Calculated properties

According to HSE06, GaCr3O6 (space group Pna21, No. 33) has a maximum atomic magnetic moment μ_max of 2.39 μ_B, a spontaneous magnetization of 0.00 T and a ferromagnetic stabilization energy relative to the lowest competing magnetic order of -20 meV per magnetic atom.
According to r2SCAN, W2AlC (space group P63/mmc) (remark: the magnetic order is undecided) has a maximum atomic magnetic moment μ_max of 0.10 μ_B, a spontaneous magnetization of 0.13 T and a magnitude of the spin polarisation P at the Fermi energy of 22 %.
According to r²SCAN+rVV10, RbSr6N12 (space group I4/mmm, No. 139) has a maximum atomic magnetic moment μ_max of 0.26 μ_B, a spontaneous magnetization of 0.00 T and a magnitude of the spin polarisation P at the Fermi energy of 0.00 %.
According to r2SCAN, Zn2RhO4 (space group Imma) (remark: the magnetic order is undecided) has a maximum atomic magnetic moment μ_max of 0.45 μ_B, a spontaneous magnetization of 0.15 T, a magnitude of the spin polarisation P at the Fermi energy of 100 % and a ferromagnetic stabilization energy relative to the lowest competing magnetic order of 8 meV per magnetic atom.
According to r2SCAN, Mg4Ni3Pt9 (space group Pm-3m) (remark: the magnetic order is undecided) has a maximum atomic magnetic moment μ_max of 0.84 μ_B, a spontaneous magnetization of 0.17 T, a magnitude of the spin polarisation P at the Fermi energy of 32 % and a ferromagnetic stabilization energy relative to the lowest competing magnetic order of 1 meV per magnetic atom.
At the HSE06 level, SrV2O5 (space group Pmmn) shows a maximum atomic magnetic moment μ_max of 0.70 μ_B, a spontaneous magnetization of 0.00 T and a ferromagnetic stabilization energy relative to the lowest competing magnetic order of -13 meV per magnetic atom.
According to r2SCAN, VZn2Ga (space group P4/mmm, No. 123) has a maximum atomic magnetic moment μ_max of 1.24 μ_B, a spontaneous magnetization of 0.00 T, a magnitude of the spin polarisation P at the Fermi energy of 0.00 % and a ferromagnetic stabilization energy relative to the lowest competing magnetic order of -22.9 meV per magnetic atom.
According to r2SCAN, La6Pd16Al7 (space group Fm-3m, No. 225) (remark: the magnetic order is undecided) has a maximum atomic magnetic moment μ_max of 0.04 μ_B, a spontaneous magnetization of 0.02 T and a magnitude of the spin polarisation P at the Fermi energy of 2 %.
At the r2SCAN level, Th3MnSi5 (space group Imma) shows a maximum atomic magnetic moment μ_max of 2.92 μ_B, a spontaneous magnetization of 0.00 T, a magnitude of the spin polarisation P at the Fermi energy of 0.00 % and a ferromagnetic stabilization energy relative to the lowest competing magnetic order of -24 meV per magnetic atom.
According to r²SCAN+U, ilmenite-type MgMnO3 has a maximum atomic magnetic moment μ_max of 2.64 μ_B, a spontaneous magnetization of 0.72 T and a ferromagnetic stabilization energy relative to the lowest competing magnetic order of 2 meV per magnetic atom. As measured, it has an ordered moment of 2.527 μB (for Mn, 3 K, powder neutron diffraction).
According to r2SCAN, TaCo (space group Pm-3m, No. 221) has a maximum atomic magnetic moment μ_max of 1.69 μ_B, a spontaneous magnetization of 0.74 T, a magnitude of the spin polarisation P at the Fermi energy of 32 % and a ferromagnetic stabilization energy relative to the lowest competing magnetic order of 48 meV per magnetic atom.
According to r2SCAN, CoPd (space group P4/nmm, No. 129) has a maximum atomic magnetic moment μ_max of 2.09 μ_B, a spontaneous magnetization of 1.00 T, a magnitude of the spin polarisation P at the Fermi energy of 57 % and a ferromagnetic stabilization energy relative to the lowest competing magnetic order of 17 meV per magnetic atom. As measured, Co0.5Pd0.5 (alloy, Fm-3m) has an ordered moment of 1.97 μB (for Co, magnetic diffuse neutron scattering). As measured, CoPd (Fm-3m) has a saturation moment per atom of 1.16 μB (extrapolated to 0 K and infinite field, magnetic induction).
At the r²SCAN+D4 level, Ra6SbAs2 (space group C2/m, No. 12) shows a maximum atomic magnetic moment μ_max of 0.02 μ_B.
At the r2SCAN level, NiMnO2 (space group R-3m) shows a maximum atomic magnetic moment μ_max of 4.09 μ_B, a spontaneous magnetization of 0.00 T and a ferromagnetic stabilization energy relative to the lowest competing magnetic order of -153 meV per magnetic atom.
According to r2SCAN, U4Ru7Ge6 (space group Im-3m, No. 229) has a maximum atomic magnetic moment μ_max of 1.87 μ_B, a spontaneous magnetization of 0.27 T, a magnitude of the spin polarisation P at the Fermi energy of 60 % and a ferromagnetic stabilization energy relative to the lowest competing magnetic order of 25 meV per magnetic atom.
At the r2SCAN level, CoRh2 (space group P-62m, No. 189) shows a maximum atomic magnetic moment μ_max of 2.26 μ_B, a spontaneous magnetization of 1.10 T, a magnitude of the spin polarisation P at the Fermi energy of 8 % and a ferromagnetic stabilization energy relative to the lowest competing magnetic order of 30 meV per magnetic atom.
According to r2SCAN, Mg7MnInGa7Al8O32 (space group P1, No. 1) (remark: the magnetic order is undecided) has a maximum atomic magnetic moment μ_max of 4.10 μ_B, a spontaneous magnetization of 0.11 T and a ferromagnetic stabilization energy relative to the lowest competing magnetic order of 0.0 meV per magnetic atom.
At the r2SCAN level, Zr3Ni (space group I-42m, No. 121) (remark: the magnetic order is undecided) shows a maximum atomic magnetic moment μ_max of 0.06 μ_B, a spontaneous magnetization of 0.02 T, a magnitude of the spin polarisation P at the Fermi energy of 5 % and a ferromagnetic stabilization energy relative to the lowest competing magnetic order of 1 meV per magnetic atom.
According to r²SCAN+rVV10, Ge31ReTe8Se24 (space group R3m, No. 160) (remark: the magnetic order is undecided) has a maximum atomic magnetic moment μ_max of 0.59 μ_B, a spontaneous magnetization of 0.01 T and a magnitude of the spin polarisation P at the Fermi energy of 72 %.
According to r2SCAN, Ni2PdPt2 (space group R-3m, No. 166) has a maximum atomic magnetic moment μ_max of 1.11 μ_B, a spontaneous magnetization of 0.00 T, a magnitude of the spin polarisation P at the Fermi energy of 0.00 % and a ferromagnetic stabilization energy relative to the lowest competing magnetic order of -19.9 meV per magnetic atom.
At the r2SCAN level, CsTa14Si14N35 (space group P-6, No. 174) (remark: the magnetic order is undecided) shows a maximum atomic magnetic moment μ_max of 0.08 μ_B, a spontaneous magnetization of 0.05 T and a magnitude of the spin polarisation P at the Fermi energy of 64 %.
According to r²SCAN+rVV10, Ni6GeSi (space group P4/mmm) (remark: the magnetic order is undecided) has a maximum atomic magnetic moment μ_max of 0.06 μ_B, a spontaneous magnetization of 0.03 T and a magnitude of the spin polarisation P at the Fermi energy of 38 %.
At the r2SCAN level, Cs3Nb8O12 (space group I4/mmm) (remark: the magnetic order is undecided) shows a maximum atomic magnetic moment μ_max of 0.07 μ_B, a spontaneous magnetization of 0.02 T and a magnitude of the spin polarisation P at the Fermi energy of 3 %.
At the r²SCAN+U level, orthorhombic CaVO3 (space group Pnma) shows a maximum atomic magnetic moment μ_max of 0.76 μ_B, a spontaneous magnetization of 0.00 T and a ferromagnetic stabilization energy relative to the lowest competing magnetic order of -27 meV per magnetic atom.
According to r2SCAN, Yb3Ni7B2 (space group P63/mmc, No. 194) has a maximum atomic magnetic moment μ_max of 0.32 μ_B, a spontaneous magnetization of 0.00 T and a magnitude of the spin polarisation P at the Fermi energy of 0.00 %.
According to r2SCAN, SmMgSi (space group P-62m, No. 189) (remark: 4f moments left out) has a maximum atomic magnetic moment μ_max of 0.24 μ_B, a spontaneous magnetization of 0.15 T and a magnitude of the spin polarisation P at the Fermi energy of 19 %.
At the r2SCAN level, Ba2Ag2O5 (space group P42/m, No. 84) (remark: the magnetic order is undecided) shows a maximum atomic magnetic moment μ_max of 0.33 μ_B, a spontaneous magnetization of 0.01 T, a magnitude of the spin polarisation P at the Fermi energy of 33 % and a ferromagnetic stabilization energy relative to the lowest competing magnetic order of 1 meV per magnetic atom.
At the r²SCAN+U level, inverse spinel NiGa2O4 (space group P4122, No. 91) shows a maximum atomic magnetic moment μ_max of 1.69 μ_B, a spontaneous magnetization of 0.00 T and a ferromagnetic stabilization energy relative to the lowest competing magnetic order of -3 meV per magnetic atom.
At the r²SCAN+rVV10 level, Rb2SrB3CN2 (space group C2, No. 5) (remark: the magnetic order is undecided) shows a maximum atomic magnetic moment μ_max of 0.06 μ_B, a spontaneous magnetization of 0.02 T and a magnitude of the spin polarisation P at the Fermi energy of 5 %.
At the r²SCAN+U level, triclinic FeVO4 (space group P-1, No. 2) shows a maximum atomic magnetic moment μ_max of 3.99 μ_B, a spontaneous magnetization of 0.00 T and a ferromagnetic stabilization energy relative to the lowest competing magnetic order of -10 meV per magnetic atom. Experimentally, it has an ordered moment of 4.51 μB (for Fe, the largest of three sites, along the ellipse's major axis, at 2 K, by neutron diffraction).
According to PBEsol, Fe7Rh2Al (space group P4/mmm, No. 123) has a maximum atomic magnetic moment μ_max of 2.81 μ_B, a spontaneous magnetization of 1.74 T, a magnitude of the spin polarisation P at the Fermi energy of 26 % and a ferromagnetic stabilization energy relative to the lowest competing magnetic order of 13 meV per magnetic atom.
According to r2SCAN, Ta8MoN15 (space group C2/m, No. 12) has a maximum atomic magnetic moment μ_max of 0.42 μ_B, a spontaneous magnetization of 0.00 T and a ferromagnetic stabilization energy relative to the lowest competing magnetic order of -5 meV per magnetic atom.